Computed values

| formula | symmetry | theory | remark | V/N [A^3/atom] | experimental value |
|---|---|---|---|---|---|
| Pb4SnTe5 | I4/mmm | MACE-MPA-0 (machine-learned potential) | - | 35 | - |
| PbSn2Pd9 | #164 | AM05 | - | 16 | - |
| W3Ta4 | #69 | DFT (PBEsol) | doubtful: it relaxed to a cell whose proportions differ from the given one's by over 8% | 17 | - |
| ordered Ga0.25In0.75P0.75As0.25 | #6 | MACE-MPA-0+D3(BJ) (machine-learned potential) | - | 25 | - |
| Al2SiO5 | #63 | r2SCAN meta-GGA | - | 9 | Al2SiO5 (P-1): volume = 9.14 Å³/atom (diffraction) |
| NiCo2TiSi2 | #11 | MACE-MPA-0 (machine-learned potential) | - | 12 | - |
| CsHgBrI2 | P21/m | SevenNet-0 (machine-learned potential) | doubtful: it relaxed to a cell whose proportions differ from the given one's by over 8% | 53 | - |
| Pd2Ga2Al | P-3m1 | MACE-MPA-0 (machine-learned potential) | - | 16 | - |
| AgPdSrAs2 | #129 | DFT (PBEsol) | - | 20 | - |
| CdZnSnCaO4 | #6 | SOGGA | - | 16 | - |
| Zn4Pt5Zr | #123 | PET-OMAD-S (machine-learned potential) | - | 15 | - |
| ordered Ta0.5Nb1.5IrAl3 | #156 | PET-OMat-S (machine-learned potential) | - | 16 | - |